Calculated properties

compound  space group  system  method  remark  cell volume per atom [Å3/atom]  experiment
ordered Cd0.25Zn0.75Te  No. 115  +1.6% (001) biaxial strain  r²SCAN  -  30.5  -
TiV5 intermetallic  No. 12  -  HSE  doubtful: it relaxed to a cell whose proportions differ from the given one's by over 8%  13.7  -
PdSn2 intermetallic  No. 225  -  r²SCAN+SOC  -  22.7  PdSn2 (I41/acd): volume = 21.37 Å³/atom (diffraction)
TiPt6Pd intermetallic  No. 123  -2% (001) biaxial strain  HSE  -  14.7  -